Calculated properties

GGA-PBEsol run on MgAuSn (P63mc) finished: c-axis resistivity scaling figure of merit (ρ0λ) = 15.74 10⁻¹⁶ Ω m²
GGA-PBEsol run on O3 S1 Sr4 (Pm-3m) finished: Debye temperature from elastic constants = 402.4 K
GGA-PBEsol run on NbZrRuC (P-6m2) finished: elastic stiffness c33 = 416.3 GPa, elastic stiffness c44 = 55.92 GPa, ν (Hill average) = 0.326, longitudinal sound velocity vl (polycrystalline) = 6.253 km s⁻¹, aggregate shear-wave velocity VS = 3.174 km s⁻¹, Debye temperature from elastic constants = 436.7 K
GGA-PBEsol run on Be1 Mg1 Te3 Zn1 (P3m1) finished: elastic stiffness c13 = 28.25 GPa, elastic stiffness c33 = 94.16 GPa, elastic stiffness c44 = 15.58 GPa, ν (Hill average) = 0.311, longitudinal sound velocity vl (polycrystalline) = 3.911 km s⁻¹, aggregate shear-wave velocity VS = 2.046 km s⁻¹
GW (G0W0 from PBEsol) run on PbF2 (Fm-3m), at 10 GPa finished: calculated lowest direct band-gap energy E_dir = 6.575 eV [experimental value: PbF2 (cubic, Fm-3m) at ambient pressure: band gap = 5.0 eV]
MEAM (force field) run on hcp Mg (P63/mmc), -1.5% biaxial strain in the (0001) plane finished: volume = 22.7 Å^3/atom [experimental value: unstrained Mg (P63/mmc): volume = 23.24 Å³/atom (diffraction)]
GGA-PBEsol run on wurtzite AlN (P63mc), at 1.5 GPa finished: lattice parameter a = 3.107 Å, cell length c = 4.970 Å, ρ_calc = 3.277 g/cc, average nearest-neighbor distance ⟨dNN⟩ = 1.887 Å, shortest Al nearest-neighbour distance = 1.887 Å, longest Al bond length in the first coordination shell = 1.899 Å [experimental value: AlN (2H, P63mc) at ambient pressure: density = 3.26 g/cm³; AlN (wurtzite, P63mc) at ambient pressure: a = 3.11, c = 4.98 Å (298 K, ultrafine powder, X-ray diffraction)]
GGA-PBEsol run on C1 Hf1 Mo1 N1 (P3m1) finished: elastic stiffness c13 = 120.3 GPa, elastic stiffness c33 = 768.9 GPa, elastic stiffness c44 = 150.2 GPa, free-carrier plasma energy averaged over all directions = 3.532 eV, ωp (basal plane) = 4.231 eV, c-axis Drude plasma frequency = 1.273 eV
LDA run on Ga1 In3 Sb4 (P-43m) finished: lowest Γ-point phonon frequency excluding acoustic modes (imaginary reported as negative) = 38.80 1/cm
PET-OMat-S+D3(BJ) (machine-learned potential) run on YInN2 (P-4m2) finished: shear modulus (VRH average) = 31.20 GPa, Young's modulus E in the Hill approximation = 85.86 GPa, elastic stiffness c11 = 181.4 GPa, elastic stiffness c12 = 68.92 GPa, elastic stiffness c13 = 102.9 GPa, elastic stiffness c33 = 128.8 GPa
HSE06@PBE run on La1 O2 Rb1 (R-3m), in the KLaO2 lattice finished: calculated lowest direct band-gap energy E_dir = 4.780 eV
PET-OMAD-S (machine-learned potential) run on zircon-type lutetium orthophosphate finished: K0 = 116 GPa [experimental value: bulk modulus = 169.3 GPa (Hill average of elastic constants measured by Brillouin scattering)]
SevenNet-0 (machine-learned potential) run on ceria (cerium dioxide) (Fm-3m), -1% uniaxial deformation along [111] finished: volume = 13.6 Å^3/atom [experimental value: unstrained CeO2 (Fm-3m): volume = 13.19 Å³/atom (295 K, diffraction)]
LDA run on zinc-blende ZnS (F-43m) finished: volume = 18.4 Å^3/atom [experimental value: volume = 19.09 Å³/atom (diffraction)]
HSE06@PBE run on layered LiRhO2, -3% (0001) biaxial strain, out-of-plane dimension fixed finished: calculated lowest direct band-gap energy E_dir = 3.405 eV
GGA-PBEsol run on Ir3 Si1 (Pm-3m), in the Ni3Si lattice finished: mean density of states in a window of roughly ±0.2 eV centred on EF = 0.658 states/eV per atom, free-carrier plasma energy averaged over all directions = 6.788 eV, mean ρ0 × λ over crystal directions = 6.403 10⁻¹⁶ Ω m²
GGA-PBEsol run on C2 Ta1 Ti1 (P4/mmm), 1:1 superlattice (remark: doubtful) finished: mean density of states in a window of roughly ±0.4 eV centred on EF = 0.289 states/eV per atom
GGA-PBEsol run on Pb1 Pt1 Se1 Te1 (R3m) (remark: without LO-TO splitting) finished: highest-frequency Γ mode without LO–TO splitting = 181 1/cm
GGA-PBEsol run on alpha-alane (AlH3) finished: volume = 7.9 Å^3/atom [experimental value: AlH3 (Pnnm): volume = 9.52 Å³/atom (293 K, diffraction)]
PET-OMAD-S (machine-learned potential) run on diamond-cubic germanium finished: K0 = 63 GPa [experimental value: bulk modulus = 76.8 GPa]
GGA-PBEsol run on La1 Ru1 Si3 (I4mm) finished: mean density of states in a window of roughly ±0.2 eV centred on EF = 0.366 states/eV per atom, free-carrier plasma energy averaged over all directions = 4.207 eV, ωp (basal plane) = 3.796 eV, c-axis Drude plasma frequency = 4.926 eV, mean ρ0 × λ over crystal directions = 16.70 10⁻¹⁶ Ω m², in-plane ρ0 × λ (⊥ c) = 20.46 10⁻¹⁶ Ω m²
HSE06 run on Mg1 Te2 Zn1 (P-4m2), biaxially strained by -3% in the (001) plane finished: calculated lowest direct band-gap energy E_dir = 2.540 eV
r²SCAN run on C1 Hf1 N2 Ti2 (I4/mmm) finished: volume = 10.6 Å^3/atom
GGA-PBE run on wurtzite zinc telluride (P63mc) finished: volume = 29.3 Å^3/atom [experimental value: volume = 27.59 Å³/atom (diffraction)]